Simulation summary

rev-vdW-DF2 predicts that FeNbS4 (P-6m2) (+3% (0001) biaxial strain) has a magnetic moment of 0.27 μB per atom. r²SCAN gives Zn4GeSiO8 (I-4) (remark: doubtful) a hole mass (harmonic mean over directions) of 2.821 m_e. HSE06 gives SnSi7 (Pmm2) (remark: doubtful: the step to a band edge, which was taken from another method's bands, may not hold here) a calculated smallest direct gap of 0.905 eV. PBEsol gives TiAl3-type NbGa3 a density of states within about 0.2 eV of the Fermi level of 0.156 states/eV per atom and a mean Fermi velocity of 3.551 10⁵ m/s. PBEsol gives Cs2K3CuO2Te (P-4m2) a lowest optical phonon at the zone centre (negative if imaginary) of 23.07 cm⁻¹. PBEsol predicts that Au4NF (P-43m) (at a pressure of 5 GPa) (remark: without LO-TO splitting) has a highest zone-center phonon of 707 cm⁻¹. MACE-MPA-0 (machine-learned potential) predicts that Cu2InAlSe4 (P-3m1) (remark: without LO-TO splitting) has a highest zone-center phonon of 328 cm⁻¹. revPBE gives O3-LiCoO2 a volume of 8.4 Å³ per atom. Experimentally, it has a volume of 8.06 Å³/atom (diffraction). PBEsol gives In3V3N8 (P-6) (-2.4% (0001) biaxial strain) (remark: doubtful: the gap is so narrow that the bands may be crossed or inverted) a calculated smallest direct gap of 0.747 eV. PBEsol gives PtPd2NiSi4 (Pm) (+3% (001) biaxial strain) a longest distance from Ni to its first shell of neighbours of 2.549 Å and a strain normal to the (001) plane of -2.906 %. PBEsol predicts that HfNb3Si3Ge (Pm) has a volume of 15.9 Å³ per atom. PBE+D3(BJ) predicts that WMoS2Se2 (Pm) has a shortest distance from W to its first shell of neighbours of 2.400 Å and a longest distance from W to its first shell of neighbours of 2.534 Å. Stillinger-Weber (force field) gives CdHg7S6Te2 (P3m1) an elastic constant C44 of 19.57 GPa. r²SCAN gives Ag (R-3m) a lowest optical phonon at the zone centre (negative if imaginary) of 56.09 cm⁻¹. PBEsol predicts that Pb2GaNbO6 (Amm2) has a hole mass (harmonic mean over directions) of 0.542 m_e, a shear modulus (Hill average) of 44.78 GPa and a Young's modulus (Hill average) of 120.2 GPa. PBEsol predicts that ZrW3TiC5 (R3m) (+2.4% (0001) biaxial strain) has a volume of 10.9 Å³ per atom. rigid-ion Morse (force field) gives Ba2ZrTiO6 (P4/mmm) (+1% uniaxial strain along [110]) an energy relative to the unstrained cell of 1.045 meV/atom and a uniaxial stress, positive in tension of 2.410 GPa. MEAM (force field) predicts that Fe2Ni5 (C2/m) has a bulk modulus of 180 GPa. PBEsol gives Heusler LiAg2Sn (Fm-3m) an elastic constant C44 of 47.28 GPa, a Drude plasma energy (mean over directions) of 7.108 eV, a resistivity times mean free path, ρλ (mean over directions) of 11.87 10⁻¹⁶ Ω m² and a Poisson's ratio (Hill average) of 0.371. AM05 predicts that NiAgCuIn (Pmmm) (in the unit cell of PtAgCuIn) has a magnetic moment of 0.00 μB per atom. r²SCAN0 predicts that Ge5Si (Imm2) (+1% biaxial strain in the (001) plane) (remark: doubtful: the step to a band edge, which was taken from another method's bands, may not hold here) has a calculated smallest direct gap of 1.892 eV. r²SCAN+D3(BJ) predicts that CuF (I4/mmm) has a calculated band gap of 0.00 eV. PBEsol+D3 gives GaAl2PAs2 (P3m1) a volume of 21.8 Å³ per atom. PBEsol gives ScBi2FeO6 (R3) (+2.25% (0001) biaxial strain) (remark: not the ground state) a volume of 13.3 Å³ per atom. PBEsol gives Mn2ZnAl (P4/mmm) (uniaxial [001] strain of -0.8%) a magnetic moment of 1.25 μB per atom. PBE+D3(BJ) gives a 2D form of AsI3 a calculated smallest direct gap of 2.301 eV. PBE gives a 2D form of MoSSe (uniaxial ΔL/L0 = -1.5% along the in-plane direction orthogonal to a shortest lattice vector) a hole mass (harmonic mean over directions) of 0.682 m_e, an energy relative to the unstrained cell of 2.569 meV/atom and a uniaxial stress, positive in tension of -1.775 N/m. rev-vdW-DF2 predicts that HgSnS2 (P-6m2) has a lattice constant a of 4.118 Å, a lattice constant c of 16.62 Å, a density of 5.218 g/cm³ and a mean distance to the nearest neighbour of 2.567 Å. PBEsol gives Ga5P4As (R3m) (at a pressure of 2 GPa) a change in volume of -2.292 %. PBE gives Li3La (Pm-3m) (remark: without LO-TO splitting) a highest zone-center phonon of 266 cm⁻¹. revPBE gives KLaRuO4 (I4mm) (+1.5% (001) biaxial strain) a density of states at the Fermi level of 0.711 states/eV per atom, an energy relative to the unstrained cell of 5.077 meV/atom and a mean in-plane stress, positive in tension of 3.567 GPa. r²SCAN+D3(BJ) gives KAg2PS4 (I-42m) (at a pressure of 6 GPa) an electron effective mass of 0.84 electron masses.